When K3TaTe4 (space group No. 217) is calculated with r2SCAN0, the calculated smallest direct gap is 2.787 eV. We ran optB86b-vdW on SbS2 (space group No. 12) (+1% biaxial strain in the (001) plane) and found that its calculated smallest direct gap is 0.699 eV. We ran optB88-vdW on LaY3Pd4O10 (space group No. 6) (-2.4% biaxial strain in the (001) plane) and found that its calculated smallest direct gap is 1.447 eV. When Ca3NAs (space group No. 194) is calculated with HSE06 hybrid DFT, the calculated smallest direct gap is 1.155 eV. When SnS (space group Cmc21) is calculated with LDA (VWN), the calculated smallest direct gap is 1.069 eV. Experiment gives SnS (orthorhombic alpha, Pnma) a smallest direct gap of 1.5 eV. When ordered Ge0.5Si0.5C (space group No. 187) (at 4.5 GPa) is calculated with rev-vdW-DF2, the calculated smallest direct gap is 1.439 eV. When AgTlGeF6 (space group No. 149) (-3% biaxial strain in the (0001) plane) is calculated with DFT-LDA, the calculated smallest direct gap is 2.728 eV. We ran HSE03 on KTaO3 (space group No. 65) and found that its calculated smallest direct gap is 4.082 eV. In the lab, KTaO3 (Pm-3m) shows a smallest direct gap of 4.15 eV (295 K, spectroscopic ellipsometry). We ran r2SCAN meta-GGA on CsRbAuBi (space group No. 40) and found that its calculated smallest direct gap is 1.146 eV. We ran HSE06 hybrid DFT on Li2Sr2PSb (space group P-6m2) and found that its calculated smallest direct gap is 1.785 eV. When scheelite-type BaWO4 (space group No. 88) (-2% biaxial strain in the (001) plane) is calculated with GW (G₀W₀@HSE06), the calculated smallest direct gap is 7.621 eV. We ran HSE06 hybrid DFT on CaGaH5 (space group No. 4) (+3% biaxial strain in the (001) plane, other dimensions held) and found that its calculated smallest direct gap is 4.167 eV, its energy relative to the unstrained cell is 5.193 meV/atom and its mean in-plane stress, positive in tension is 2.405 GPa.